DFT results

We ran DFT (PBEsol) on hexagonal Zr2BCl (P63/mmc) and found that its formation energy per atom is -1.05 eV atom⁻¹.
When orthorhombic CuSi4P3 (Pmm2) is calculated with DFT (r2SCAN), the calculated electronic band gap is 0.00 eV.
When TcOsAl2 (P4/mmm) is calculated with DFT (r2SCAN), the formation energy per atom is -0.51 eV atom⁻¹.
When Lu2MgSe4 (Fd-3m) is calculated with r²SCAN+rVV10, the static k value is 11.9.
When orthorhombic CsBaInI4 (P212121) is calculated with DFT (r2SCAN), the formation energy per atom is -1.55 eV atom⁻¹.
When hexagonal Sc2TaAlC2 (P63/mmc) is calculated with r²SCAN, from the optical spectrum, the plasma frequency of the conduction electrons is 4.72 eV.
We ran r²SCAN+rVV10 on cubic Ba4PtSe3 (Pm-3m) and found that its average volume per atom is 35.1 Å³ per atom.
When monoclinic Mo3O9·H2O (Cm) is calculated with r²SCAN+rVV10, the lowest optic-mode frequency ω_opt,min is -47 1/cm and the maximum phonon frequency ω_max at Γ (with NAC) is 3739 1/cm.
We ran hybrid DFT (HSE06) on monoclinic lutetium pyrosilicate (C2/m) and found that its calculated electronic band gap is 6.51 eV. Measurements on Lu2Si2O7 (C2/m) find an optical gap of 7.15 eV (10 K, exciton peak in synchrotron VUV luminescence excitation).
We ran DFT (r2SCAN) on tetragonal LuBi2O4Cl (P4/mmm) and found that its Fröhlich polaron coupling constant αe of conduction-band electrons is 1.43, its binding energy of the large electron polaron is 69.0 meV, its ⟨ħω_LO⟩ is 48 meV, its high-frequency dielectric constant ε∞ used in the polaron model is 5.11 and its static dielectric constant used in the polaron calculation is 23.2.
When orthorhombic BeTeO4 (C2221) is calculated with DFT (r2SCAN), the mass density is 3.98 g/cc and the energy of cohesion is 4.38 eV atom⁻¹.
We ran DFT (r2SCAN) on monoclinic PbSnCl4 (P2/m) and found that its ε∞ is 4.06.
When triclinic LiBe3GaS5 (P1) is calculated with DFT (r2SCAN), the ε∞ is 4.93, the lowest zone-centre optical mode frequency is 155 1/cm, the maximum phonon frequency ω_max at Γ (with NAC) is 626 1/cm and the mean wavenumber of the polar vibrational modes is 329 1/cm.
When tetragonal Pb2ThO4 (P4/mmm) is calculated with hybrid DFT (HSE06), the calculated lowest direct bandgap is 3.00 eV, the mass density is 7.33 g/cc and the formation energy with respect to competing phases is 37 meV atom⁻¹.
When orthorhombic cesium calcium iodide (Cmcm) is calculated with r²SCAN+rVV10, averaged at 300 K, the ⟨mh*⟩ is 1.49 mₑ.
We ran r²SCAN+rVV10 on trigonal ZrSnCl2 (P-3m1) and found that its formation energy per atom is -1.42 eV atom⁻¹.